First-principles data

tetragonal ScW (No. 129), in the TiW lattice by HSE12s => computed band gap 0.00 eV
MnNi (Cmmm) by PBEsol (remark: doubtful) => volume 11.1 Å³/atom; vs measured: MnNi (P4/mmm): volume 11.89 Å³/atom (diffraction)
monoclinic Be2Si2N3Sb (No. 5) by r2SCAN => density 3.585 g/cm³, mean distance to the nearest neighbour 1.749 Å, lattice constant a 9.048 Å, lattice constant b 4.494 Å, lattice constant c 5.774 Å, β of the conventional cell 110.1 °
orthorhombic RbKAu2SeS (No. 38), (001) in-plane biaxial strain of +0.5% by HSE06 => computed smallest direct gap 3.103 eV